Calculated properties

Sr2ZnWO6 [P21/c] by Boltzmann equation in r²SCAN => r2SCAN BTE coherent share of κ_lat at room temperature 19.51 %, κL,max/κL,min at room temperature (r2SCAN, BTE) 1.16, minimum principal component of κph(300 K) from the BTE at the r²SCAN level 2.44 W/(m·K), average frequency-normalised phonon broadening at room temperature at the r2SCAN level 3.5 %, average lattice thermal conductivity at room temperature (r2SCAN) 2.63 W/(m·K)
hexagonal Al2 B6 Sc1 [P6/mmm] by DFT (r2SCAN) => cell volume per atom 8.9 Å³ per atom
monoclinic Al1 O9 V3 [C2/c] by DFT (r2SCAN) => electronic contribution to the dielectric constant from r2SCAN 3.71
hexagonal Hf1 Pt6 Ta1 [P63/mmc] by DFT (PBEsol) => theoretical density 20.35 g cm⁻³, energy above the convex hull of competing phases 25 meV per atom, density of states at the Fermi level 0.39 per eV per atom
orthorhombic As2 Ge3 Ti6 [Ibam] by DFT (r2SCAN) => incompressibility 140 GPa
cubic BaNbO3 by DFT (r2SCAN) => r2SCAN product λ⟨ω²⟩ of EPC constant and mean square phonon frequency 474 meV², logarithmic average phonon frequency ω_log 38.2 meV
trigonal Ga1 In1 O6 Te1 [P321] by DFT (r2SCAN) => theoretical density 6.64 g cm⁻³, energy above the convex hull of competing phases -1 meV per atom, cohesive energy 4.36 eV per atom
rhombohedral Ag3 F6 Pb1 [R-3] by hybrid DFT (HSE06) => calculated smallest direct gap 0.67 eV
hexagonal Ga2 Ni3 Sr1 [P6/mmm] by r²SCAN with the coupling to phonons => Sommerfeld coefficient γ (r2SCAN, SOC-corrected where applicable) 4.14 mJ/(mol K²)
triclinic Fe1 Li4 O12 Sb1 Te2 [P1], (11-2) surface plane by DFT (r2SCAN) => γ_surf 1.31 J m⁻²
tetragonal Mg4 Mn1 S5 [I-4] by r²SCAN+rVV10 (remark: without LO-TO splitting) => highest-frequency Γ mode without LO–TO splitting 349 cm⁻¹
olivine LiNiPO4 by r²SCAN+U, with HSE06's ε∞ => static dielectric constant κ 7.2 [experimental value: static permittivity 5.18 (ceramic, microwave frequency, sintered at 825 C, over 95% dense)]
ScAlN2 [Pmc21], (120) surface by DFT (r2SCAN) => γ_surf 1.79 J m⁻²
rhombohedral ordered CdTe0.75S0.25 [R3m] by DFT (r2SCAN) => electron band mass 0.13 m0
tetragonal O4 Pb1 Zr1 [I41/a] by DD-RSH-CAM with spin-orbit coupling => calculated band gap 3.55 eV
α-MnMoO4-type CrVO4 by r²SCAN+U => modulus of elasticity in shear 63 GPa, E-modulus 168 GPa
Ca3Cu4Zn4 [I-43m], (111) surface by DFT (r2SCAN) => γ_surf 1.09 J m⁻²
scheelite-type CaMoO4 by Boltzmann equation in r²SCAN => r2SCAN BTE coherent share of κ_lat at room temperature 10.92 %, lattice thermal conductivity anisotropy κ_max/κ_min at room temperature (r2SCAN) 1.09, κ_lat along the lowest-conductivity axis (T = 300 K, r²SCAN) 3.29 W/(m·K), average frequency-normalised phonon broadening at room temperature at the r2SCAN level 2.4 %, direction-averaged lattice contribution to the thermal conductivity at room temperature from Boltzmann transport theory at the r2SCAN level 3.48 W/(m·K) [experimental value: thermal conductivity 0.04 W/(cm K) (scheelite, single crystal)]
monoclinic As4 Ba3 Si2 [C2/c] by hybrid DFT (HSE06) => cell volume per atom 30.6 Å³ per atom [experimental value: volume 30.00 Å³/atom (diffraction)]
ErPdIn [P-62m] by DFT (r2SCAN) => theoretical density 10.16 g cm⁻³, energy above the convex hull of competing phases -33 meV per atom, density of states at the Fermi level 0.71 per eV per atom
double perovskite Ca3WO6 by DFT (r2SCAN) => cell volume per atom 12.8 Å³ per atom [experimental value: volume 12.91 Å³/atom (diffraction)]
Cu2Al2Te3S [C2] by r²SCAN's bands fitted to HSE06's (with spin-orbit coupling) => Eg used (HSE06+SOC) 2.00 eV
Sc4SbTe3 [P63/mmc] by r²SCAN+D4 => E_form -1.33 eV per atom
NaBaTeF [P4/nmm], start: r²SCAN by G0W0 from r²SCAN => G0W0-corrected r2SCAN minimum direct band gap 4.48 eV, minimum direct gap minus fundamental gap from G0W0 on top of r2SCAN 0.00 eV